We ran vdW-DF-C09 on the (11-20) surface of Ba₂AuCuAs₂ in P-6m2 (11.0-Å-thick slab) (remark: doubtful: it includes the strain energy of another functional's geometry) and found that its surface energy is 0.98 J/m2.
When the point defect v_N⁰ (site 3 of 3) in InGa₆N₇ in R3 (relative to the pure elements, supercell of 28 atoms) is calculated with HSE06 hybrid DFT (remark: doubtful: it includes the strain energy of another functional's geometry), the formation energy is 4.24 eV.
We ran HSE06 hybrid DFT on a (110)-oriented film of RuNi₂Cu₂Al₅ (roughly 8 angstroms thick, using the ordered phase's crystallographic axes) and found that its work function is 4.79 eV.
We ran r2SCAN meta-GGA on the point defect As_P⁰ (site 2 of 2) in In₂PAs in Cc (relative to the pure elements, supercell of 32 atoms) and found that its formation energy is -0.02 eV.
We ran HISS on CdSnPSb in I2₁2₁2₁ and found that its calculated widest gap near the Fermi level is 0.723 eV and its calculated gap between filled and empty levels is 0.723 eV.
When Hg₅Se₂Te₃ in I-4m2 is calculated with DFT (PBEsol), the formation energy is -0.14 eV/atom.
When the (11-20) surface of Ca2AuO2Br in R-3m (7.5 Å film) is calculated with r2SCAN meta-GGA, the ionization energy is 4.39 eV.
When Fe substituting for Co in Pb2CoWO6 in C2/m (1 in 4) is calculated with PBEsol+DMFT (remark: not the ground state), the largest lasting moment of a d shell in the paramagnet is 3.810 μB and the largest instantaneous moment of a d shell is 3.841 μB.
We ran DFT (PBEsol) on Si₃GeC₂ in Cmc2₁ and found that its Vickers hardness (empirical estimate) is 17.33 GPa, its longitudinal speed of sound in a polycrystal is 9.049 km/s, its transverse speed of sound in a polycrystal is 5.502 km/s and its elastic Debye temperature is 765.5 K.
When Ta substituting for Zr (site 1 of 2) in HfZr6In in P-6m2 (8.33% Ta) is calculated with r2SCAN-L, the density of states within about 0.4 eV of the Fermi level is 1.005 states/eV per atom.
When a freestanding sheet of Hf₂TiS₅Se in Cm (N = 3 layers) is calculated with HISS, the calculated smallest direct gap is 1.676 eV.
We ran PET-OMat-S+D3(BJ) (machine-learned potential) on gamma′-GaSe and found that its volume is 24.6 Å³/atom. In the lab, GaSe (P63/mmc) shows a volume of 24.24 Å³/atom (diffraction).
We ran DFT (PBEsol) on BaIrRh₂In₄ in R-3m and found that its density of states within about 0.2 eV of the Fermi level is 0.522 states/eV per atom, its shear modulus (Hill average) is 41.76 GPa, its Young's modulus (Hill average) is 106.1 GPa, its elastic constant C11 is 178.2 GPa, its elastic constant C12 is 68.61 GPa and its elastic constant C13 is 40.64 GPa.
When the (0 1 0) surface of WCrO₄ in Cmmm (6.7-Å-thick slab) is calculated with DFT (PBEsol) (remark: not the ground state), the surface energy is 0.89 J/m2.
When the (11-20) surface of CdHg₃S₂Te₂ in R3m (8.7-Å-thick slab) is calculated with r2SCAN meta-GGA, the calculated smallest direct gap is 1.157 eV.
We ran optB88-vdW on the point defect H_O (site 1 of 3) in SiO₂ in Ama2 (site fraction 1/32) (remark: doubtful: it includes the strain energy of another functional's geometry) and found that its substitution energy is 6.49 eV.